Simulation summary

[DFT-PBEsol] SrSnCrNbO6 (F-43m, no. 216) (remark: not the ground state): maximum local spin moment = 2.534 Bohr magnetons
[PBE+U] EuAg2Ga (Pnma): maximum local spin moment = 6.750 Bohr magnetons
[revPBE] CrOCl, 2D slab: maximum local spin moment = 3.064 Bohr magnetons
[revPBE] GeCrTe3, sheet, +3.6% biaxial strain in its plane: maximum local spin moment = 3.151 Bohr magnetons
[DFT (r2SCAN)] Pb2SnV6O18 (R3m, no. 160): maximum local spin moment = 0.000 Bohr magnetons
[hybrid DFT (HSE06)] FePO4 (Cmcm), spins ferromagnetic: maximum local spin moment = 4.285 Bohr magnetons; vs experiment: FePO4 (Pnma): ordered moment = 4.15 μB (for Fe, at 2 K, by neutron diffraction, on a powder)
[DFT-PBEsol] Ni3Al2 (P4/mmm), +0.75% biaxial strain in the (001) plane (remark: doubtful): maximum local spin moment = 0.160 Bohr magnetons
[DFT (r2SCAN)] Cr2V2O7 (Ima2, no. 46): maximum local spin moment = 3.630 Bohr magnetons
[DFT-PBE] TiMn6Ge6 (P6/mmm, no. 191): maximum local spin moment = 2.150 Bohr magnetons
[DFT (LDA)] FeOF (Pmn2_1, no. 31), (001)-plane biaxial strain: -1.2%: maximum local spin moment = 3.792 Bohr magnetons; vs experiment: unstrained FeOF (P42/mnm): ordered moment = 4.8 μB (for Fe, 4.2 K)
[DFT (r2SCAN)] AgCoVO4 (Pnma, no. 62): maximum local spin moment = 2.680 Bohr magnetons
[DFT-PBE] CaMnSnO4 (Imma, no. 74), uniaxially strained by +3% along [100], zero transverse strain: maximum local spin moment = 4.441 Bohr magnetons, E(ε) − E(0) = 7.271 meV/atom, σ (uniaxial, tension positive) = 5.716 GPa